zinc-blende magnesium oxide | PBEsol | cell volume per atom: 12.0 A^3/atom [expt.: MgO (Fm-3m): volume 9.34 Å³/atom (diffraction)]
CsAuZrN2 (P-4m2) | MACE-MPA-0 (machine-learned potential) | cell volume per atom: 22.3 A^3/atom
In4Sb3N (P-43m, no. 215) | LDA | cell volume per atom: 28.0 A^3/atom
indium fluoride (InF3) (R-3c, no. 167) | PW91 | cell volume per atom: 16.0 A^3/atom [expt.: volume 15.19 Å³/atom (diffraction)]
Ti2Pd3 (Cmcm, no. 63) | MACE-MPA-0 (machine-learned potential) | cell volume per atom: 15.9 A^3/atom [expt.: volume 15.33 Å³/atom (diffraction)]
chromium disilicide (CrSi2) (I4/mmm, no. 139) | SevenNet-0 (machine-learned potential) | cell volume per atom: 11.9 A^3/atom [expt.: CrSi2 (P6422): volume 12.02 Å³/atom (diffraction)]
Ga3AlP2As2 (R3m, no. 160) | PET-OMat-S (machine-learned potential) | cell volume per atom: 22.2 A^3/atom
tolbachite (CuCl2) (C2/m) | SevenNet-0+D3(BJ) (machine-learned potential) | cell volume per atom: 21.5 A^3/atom [expt.: volume 21.92 Å³/atom (diffraction)]
FePdB2 (Pmn21) | r2SCAN | cell volume per atom: 8.9 A^3/atom
Si4C3Sn (Pm, no. 6) | r2SCAN | cell volume per atom: 13.5 A^3/atom
Co3Ni2Si10 (C2/m) | PET-OMat-S (machine-learned potential) | cell volume per atom: 12.9 A^3/atom
Hf2Zr2NbC3N2 (Imm2, no. 44) | r2SCAN | cell volume per atom: 12.1 A^3/atom
ordered GaS0.25Se0.75 (Cm, no. 8) | r2SCAN+D3(BJ) | cell volume per atom: 23.8 A^3/atom
BaFe2S3 (Cmcm, no. 63) | PBEsol | cell volume per atom: 19.0 A^3/atom [expt.: volume 21.70 Å³/atom (diffraction)]
L10 NiPt (P4/mmm, no. 123) | PBE | cell volume per atom: 13.4 A^3/atom
WSSe (Pm, no. 6) | r2SCAN+rVV10 | cell volume per atom: 19.5 A^3/atom
In2AlPAs2 (Cm, no. 8) | SevenNet-l3i5 (machine-learned potential) | cell volume per atom: 26.5 A^3/atom
MnP-type NiSi (Pnma) | PBEsol | cell volume per atom: 11.8 A^3/atom [expt.: volume 12.09 Å³/atom (diffraction)]
IrCuAl4 (I422, no. 97) | PBE | cell volume per atom: 15.4 A^3/atom
SnSiO4 (P-421m) | PET-OMAD-S (machine-learned potential) | cell volume per atom: 9.9 A^3/atom
InGa3Te2SeS (Cm, no. 8) | r2SCAN+D3(BJ) | cell volume per atom: 28.1 A^3/atom
B27 titanium monosilicide | LDA | cell volume per atom: 14.1 A^3/atom
zinc-blende gallium bismuthide (F-43m, no. 216) | PET-OMAD-S (machine-learned potential) | cell volume per atom: 31.6 A^3/atom
MgVPO6 (Cm) | r2SCAN | cell volume per atom: 11.8 A^3/atom
Ba3P4 (Fdd2, no. 43) | PBE | cell volume per atom: 30.5 A^3/atom [expt.: volume 29.74 Å³/atom (diffraction)]
Pb6CdHgSe2Te6 (Imm2) | PET-OMat-S (machine-learned potential) | cell volume per atom: 34.8 A^3/atom
Mg4SiGe3N8 (P1) | LDA | cell volume per atom: 11.2 A^3/atom
CsYHgSe3 (Cmcm, no. 63) | r2SCAN | cell volume per atom: 32.0 A^3/atom [expt.: volume 30.65 Å³/atom (153 K, diffraction)]
cubic cesium lead bromide (Pm-3m, no. 221) | PET-OMAD-S (machine-learned potential) | cell volume per atom: 40.5 A^3/atom [expt.: volume 40.45 Å³/atom (diffraction)]
In3GaPSb3 (Pmm2, no. 25) | r2SCAN | cell volume per atom: 31.1 A^3/atom
LaLuTaNbO8 (P2, no. 3) | MACE-MPA-0 (machine-learned potential) | cell volume per atom: 13.2 A^3/atom
CdHgSe2 (Pmn21) | r2SCAN | cell volume per atom: 29.2 A^3/atom